Calculated properties

Crystal; Symmetry; Method; Remark; Result; measured
InSrLiF6; P312; HSE06 hybrid DFT; -; "calculated least direct gap 7.87 eV; calculated band gap with spin-orbit coupling 7.83 eV"; -
MnAs2S4; C2/m; HSE06 hybrid DFT; -; calculated least direct gap 1.72 eV; -
RbCu(SeO4)2; C2/m; HSE06 hybrid DFT; -; "calculated least direct gap 2.30 eV; calculated band gap with spin-orbit coupling 2.05 eV"; -
Rh3CuO6; R3; HSE06 hybrid DFT; -; calculated least direct gap 0.80 eV; -
TlK4F5; Immm; r2SCAN meta-GGA; -; "calculated least direct gap 3.94 eV; calculated band gap with spin-orbit coupling 3.64 eV"; -
Mo2Si4O23P4; P-1; HSE06 hybrid DFT; -; calculated least direct gap 3.43 eV; -
Co5P8O28; P-1; HSE06 hybrid DFT; -; calculated least direct gap 0.26 eV; -
YRuF6; R-3; HSE06 hybrid DFT; -; calculated least direct gap 2.81 eV; -
C20H24Br2N8O6S2; P-1; r²SCAN+rVV10; -; calculated least direct gap 2.07 eV; -
MnPoI6; P-31m; HSE06 hybrid DFT; -; "calculated least direct gap 2.40 eV; calculated band gap with spin-orbit coupling 1.14 eV"; -
C14H15BrClN3O3; P-1; r²SCAN+rVV10; -; calculated least direct gap 1.20 eV; -
SnBiO2F; P2_1/m; HSE06 hybrid DFT; -; "calculated least direct gap 3.07 eV; calculated band gap with spin-orbit coupling 2.24 eV; calculated least direct gap with spin-orbit coupling 2.72 eV"; -
KBaUBr6; P-31c; HSE06 hybrid DFT; -; calculated least direct gap 3.20 eV; -
ErCrO5H; P2_1/c; HSE06 hybrid DFT; 4f levels left out; calculated least direct gap 3.86 eV; -
BaSn3S4; Pm; HSE06 hybrid DFT; -; "calculated least direct gap 1.27 eV; calculated band gap with spin-orbit coupling 1.21 eV; calculated least direct gap with spin-orbit coupling 1.21 eV"; -
MnS2; P21/c; HSE06 hybrid DFT; -; "calculated least direct gap 1.66 eV; calculated band gap with spin-orbit coupling 1.66 eV"; MnS2 (Pa-3): band gap = 2.0 eV (approximate value quoted from Zhou et al.)
ordered InSe0.75S0.25; Pmn2_1; HSE06 hybrid DFT; -; "calculated least direct gap 1.48 eV; calculated band gap with spin-orbit coupling 1.37 eV"; -
VInMgCl6; C2; HSE06 hybrid DFT; -; calculated least direct gap 1.72 eV; -
TiK3OF5; Cm; HSE06 hybrid DFT; -; "calculated least direct gap 6.26 eV; calculated band gap with spin-orbit coupling 6.25 eV"; -
BeCdTe2; Pmn2_1; HSE06 hybrid DFT; -; "calculated least direct gap 2.30 eV; calculated band gap with spin-orbit coupling 2.09 eV; calculated least direct gap with spin-orbit coupling 2.09 eV"; -
Cs6RaCl8; Fm-3m; HSE06 hybrid DFT; -; "calculated least direct gap 6.22 eV; calculated band gap with spin-orbit coupling 6.16 eV; calculated least direct gap with spin-orbit coupling 6.16 eV"; -
Bi2SmTl3S6; C2/m; HSE06 hybrid DFT; 4f levels left out; calculated least direct gap 1.97 eV; -
C12H10O16Tb2; P-1; HSE06 hybrid DFT; 4f levels left out; calculated least direct gap 4.72 eV; -
ThS2 (thorium disulfide); Fm-3m; HSE06 hybrid DFT; -; "calculated least direct gap 3.36 eV; calculated band gap with spin-orbit coupling 3.34 eV; calculated least direct gap with spin-orbit coupling 3.35 eV"; -
C18H22N4O6; P-1; HSE06 hybrid DFT; -; "calculated least direct gap 4.56 eV; calculated band gap with spin-orbit coupling 4.48 eV"; -
NbY2KO6; C2/m; HSE06 hybrid DFT; -; "calculated least direct gap 5.37 eV; calculated band gap with spin-orbit coupling 5.35 eV"; -
Co6Zn4MgO16; Cm; HSE06 hybrid DFT; -; calculated least direct gap 1.55 eV; -
IrTiLiSi; F-43m; HSE06 hybrid DFT; -; "calculated least direct gap 2.42 eV; calculated band gap with spin-orbit coupling 1.78 eV; calculated least direct gap with spin-orbit coupling 2.30 eV"; -
NpPaCd2O8; Cmmm; HSE06 hybrid DFT; -; "calculated least direct gap 2.57 eV; calculated band gap with spin-orbit coupling 2.26 eV; calculated least direct gap with spin-orbit coupling 2.30 eV"; -
MoRb2OBr5; I4mm; HSE06 hybrid DFT; -; calculated least direct gap 2.61 eV; -
SrPb2SnCl8; Pmmm; HSE06 hybrid DFT; -; "calculated least direct gap 4.26 eV; calculated band gap with spin-orbit coupling 3.45 eV; calculated least direct gap with spin-orbit coupling 3.78 eV"; -
PdAgAs2O7; C2; HSE06 hybrid DFT; -; calculated least direct gap 1.46 eV; -